First-principles data

Compound	Space group	System	Functional	Volume per atom [Å³ per atom]	experiment
Zr4Au4AlGa3	P-43m, no. 215	+3% axial strain in the [001] direction	PBEsol	20	-
In2GaBAs4	I-42m, no. 121	-	r²SCAN	23	-
Al5PAs4	R-3m	-	PET-OMAD-S (machine-learned potential)	18	-
R-niobia	-	+1.2% axial strain in the [001] direction	vdW-DF3-opt1	14	unstrained Nb2O5 (C2/m): volume 14.64 Å³/atom (diffraction)
In7Sn5	Pmm2, no. 25	-	r2SCAN+SOC	27	-
Pd4Ni3Sn2	C2/m, no. 12	-	PET-OMat-S (machine-learned potential)	15	-
SrAu2O2	I4_1/amd, no. 141	-	HSE06	18	-
SbNbO4	Cmc2_1, no. 36	-	PBEsol	14	SbNbO4 (Pna21): volume 13.47 Å³/atom (diffraction)
ScV2Ga4	I4/mmm, no. 139	-	PBEsol	15	-
TaNb4MoC3	Cm	-	SevenNet-0 (machine-learned potential)	14	-
Ti5Pt4NiGe5	R3m	at 1.5 GPa	PBEsol	17	-
Sc3Sn	Pm-3m, no. 221	-	HSE06	23	-
ZrAgPb	I4/mmm	-	PBEsol	21	-
Hf5Zn3	P4/mmm, no. 123	-	PET-OMat-S (machine-learned potential)	19	-
LiCdInSe3	Cm, no. 8	biaxially strained by +3% in the (010) plane	r²SCAN	28	-
Ta3Nb2VAs3P3	C2	+4.5% uniaxial strain along [001]	r²SCAN	17	-
CsScTe2	Ama2, no. 40	-	HSE06	52	-
Cd5S2SeTe2	I4mm	-	r²SCAN	26	-
NaBe2Zn2P3	R3m, no. 160	R3m chemical order, 50% hetero-pairs	HSE06	17	-
La2NP	P4/nmm, no. 129	P = 2 GPa	r²SCAN	24	-
C6H6N2O4S	Cc, no. 9	P = 4.5 GPa	PET-MAD-S 1.6+D3(BJ) (machine-learned potential)	8	C6H6N2O4S (Cc) at ambient pressure: volume 10.65 Å³/atom (291 K, diffraction)
FePtAl	P6_3/mmc, no. 194	-	LAK	14	-
Cd5Se4Te	I4/mmm, no. 139	-	PBEsol	23	-
SrIr2B2	Fddd, no. 70	biaxially strained by +3% in the (001) plane	PET-OMAD-S (machine-learned potential)	15	unstrained SrIr2B2 (Fddd): volume 15.19 Å³/atom (diffraction)
Hf4Ni4TlInSb2	I-4, no. 82	-	r²SCAN	19	-
BaCa2Zn2Ga2	R-3m, no. 166	-	PET-OMat-S (machine-learned potential)	27	-
TaNbMo12	R-3, no. 148	biaxially strained by +1.5% in the (0001) plane	r²SCAN	16	-
Cu5Pd	P4/mmm	-	PET-OMat-S (machine-learned potential)	12	-
LaCu4In	Cmmm	-	PET-OMat-S (machine-learned potential)	18	-
Fe2Pd2Ni3	C2/m, no. 12	biaxially strained by +0.8% in the (001) plane	PBEsol	12	-
KLaAs	Imm2, no. 44	P = 6 GPa	PET-MAD-S 1.6 (machine-learned potential)	27	-
C28H20N2O4	C2/c	-	HSE06+D3(BJ)	9	volume 9.51 Å³/atom (123 K, diffraction)